WC gives HfMnSb [P4/nmm, tetragonal] an electronic DOS in a window of about ±0.2 eV centered on the Fermi energy of 0.557 states/eV per atom.
PBEsol predicts that Sr2Se3 [P-1, triclinic] (remark: without LO-TO splitting) has an ω_max(Γ) of 167 cm-1.
r2SCAN predicts that TiV2NiSi2 [R-3m, rhombohedral] (-3% biaxial strain in the (0001) plane) has a strain along the (0001) plane normal of 3.208 %.
LDA gives carbon bisulfide [Pbcn, orthorhombic] a theoretical E_gap of 2.26 eV.
r2SCAN gives B3AlP3As [Pmm2, orthorhombic] a theoretical E_gap of 0.24 eV.
HSEsol+SOC gives ZrAu4 [I4/m, tetragonal] (-1% biaxial strain in the (001) plane) a cell volume per atom of 17.2 Å3/atom.
PBEsol predicts that Pb4Ge7C5 [Pm, monoclinic] (at 5 GPa) has a theoretical E_gap of 0.00 eV.
r2SCAN predicts that MoAu2 [Cmcm] has a cell volume per atom of 16.7 Å3/atom.
AM05 predicts that MnAg5Al [P4/mmm] (remark: doubtful: it includes the strain energy of another functional's geometry) has a formation enthalpy of 0.19 eV atom⁻¹.
HSE06+D3(BJ) gives V2Se [P4/nmm, tetragonal] (+2.4% uniaxial strain along [001]) an electronic DOS in a window of about ±0.2 eV centered on the Fermi energy of 0.473 states/eV per atom.
r2SCAN predicts that Sr2CaCoS6 [P21/c, monoclinic] (no spin) has an electronic DOS in a window of about ±0.4 eV centered on the Fermi energy of 0.639 states/eV per atom.
SevenNet-0 (machine-learned potential) predicts that Mo4HfSiN2 [P-6m2, hexagonal] has a cell volume per atom of 13.7 Å3/atom.
PBEsol gives GaAl5As6 [Pmm2, orthorhombic] (+1.2% biaxial strain in the (001) plane) (remark: doubtful) an ε∞ (isotropic average) of 10.31 and a mean long-wavelength refractive index of 3.212.
LDA+U predicts that C10H10FeN4O10 [P-1, triclinic] (at 3 GPa) has a cell volume per atom of 7.9 Å3/atom. When C10H10FeN4O10 (P-1) at ambient pressure is measured, the volume is 10.39 Å³/atom (298 K, diffraction).
SevenNet-l3i5 (machine-learned potential) predicts that MnNi2Al3 [P4/mmm] (remark: not the ground state) has a K0 of 173 GPa.
B3PW91 predicts that Ga2SnI6 [R3, rhombohedral] has a theoretical minimum vertical band gap of 3.042 eV.
PBEsol predicts that Sr2TeSeV4O16 [C2/m, monoclinic] (at 1.5 GPa) (remark: doubtful) has a mh* (harmonic average over directions) of 2.548 m0.
r2SCAN gives CdMgSe2 [P3m1, trigonal] (+1.2% shear strain between [11-20] and [1-100]) an average nearest-neighbor distance of 2.598 Å, a shortest bond length from Mg to its first coordination sphere of 2.574 Å and a maximum distance from Mg to its first-shell neighbors of 2.594 Å.
PBEsol predicts that Ca6AlFeO2 [Fm-3m, cubic] has a cell volume per atom of 21.5 Å3/atom.
HSE06 predicts that Ga2AlBP3Sb [P3m1] has a theoretical E_gap of 0.00 eV.
PET-OMat-S (machine-learned potential) gives TlInSn2Bi2 [Pm, monoclinic] a cell volume per atom of 30.3 Å3/atom.
rVV10 predicts that C28H12F4N4O2S2 [P-1, triclinic] (at 1 GPa) (remark: doubtful: the gap is so narrow that the bands may be inverted) has a mh* (harmonic average over directions) of 1.121 m0.
PET-OMat-S (machine-learned potential) gives Zr3Ru2Si4 [C2/m, monoclinic] a formation enthalpy of -0.83 eV atom⁻¹.
r2SCAN predicts that AlGaNb2O8 [Cm, monoclinic] (+1% uniaxial strain along [001]) (remark: doubtful) has a mh* (harmonic average over directions) of 2.601 m0.